Simulation summary

formula, space group, system, observed, theory, remark, result
L12 Ni3Ge, Pm-3m, -, -, BLYP, doubtful, "near-Fermi-level density of states (DOS, window half-width ≈ 0.2 eV) 0.491 states/eV per atom"
RbTlTe2 (rubidium thallium telluride), P6_3/mmc, on the lattice of RbBiTe2, -, PBEsol, doubtful, "near-Fermi-level density of states (DOS, window half-width ≈ 0.2 eV) 0.293 states/eV per atom"
ZrNb2MoN4 (zirconium niobium molybdenum nitride), Cm, "+3% biaxial strain in the (100) plane, other dimensions held", -, r²SCAN, -, "near-Fermi-level density of states (DOS, window half-width ≈ 0.2 eV) 0.247 states/eV per atom; E_strained − E_unstrained 34.72 meV/atom; mean biaxial stress (tension positive) 16.12 GPa"
SnWTe4, P-6m2, -, -, PBEsol, -, "near-Fermi-level density of states (DOS, window half-width ≈ 0.2 eV) 0.381 states/eV per atom"
intermetallic NbW3, Cmmm, -, -, PBEsol, -, "near-Fermi-level density of states (DOS, window half-width ≈ 0.2 eV) 0.407 states/eV per atom; average band velocity magnitude at E_F 7.498 10⁵ m/s"
Co2B (cobalt boride), I4/mcm, +3% biaxial strain in the (001) plane, "unstrained Co2B (I4/mcm): ordered moment 0.764 μB (for Co, saturation magnetization)", PBE, -, "near-Fermi-level density of states (DOS, window half-width ≈ 0.2 eV) 1.315 states/eV per atom; spin polarisation in the vicinity of the Fermi level -58.53 %; highest spin magnetic moment among all atomic sites 1.100 Bohr magnetons; mean biaxial stress (tension positive) 10.21 GPa"
intermetallic MnCoNi6, P4/mmm, -, -, r²SCAN, -, "near-Fermi-level density of states (DOS, window half-width ≈ 0.2 eV) 0.872 states/eV per atom; spin polarisation in the vicinity of the Fermi level -63.68 %; highest spin magnetic moment among all atomic sites 3.625 Bohr magnetons"
Hf3NbN4 (hafnium niobium nitride), R-3m, "-3% biaxial strain in the (0001) plane, other dimensions held", -, WC, doubtful, "near-Fermi-level density of states (DOS, window half-width ≈ 0.2 eV) 0.337 states/eV per atom"
AuAg2Sb3 (gold silver antimonide), Amm2, -, -, r²SCAN, -, "near-Fermi-level density of states (DOS, window half-width ≈ 0.2 eV) 0.414 states/eV per atom"
intermetallic Zr3Ta3Sn4, Amm2, on the lattice of Zr3Ta3Pb4, -, rev-vdW-DF2, -, "near-Fermi-level density of states (DOS, window half-width ≈ 0.2 eV) 0.509 states/eV per atom"
W2MoSi6, Fmmm, "+1.6% uniaxial strain along [010], other dimensions held", -, LDA, doubtful, "near-Fermi-level density of states (DOS, window half-width ≈ 0.2 eV) 0.109 states/eV per atom"
PdAuPb4Sb4 (palladium gold lead antimonide), C222, -, -, PBEsol, -, "near-Fermi-level density of states (DOS, window half-width ≈ 0.2 eV) 0.480 states/eV per atom"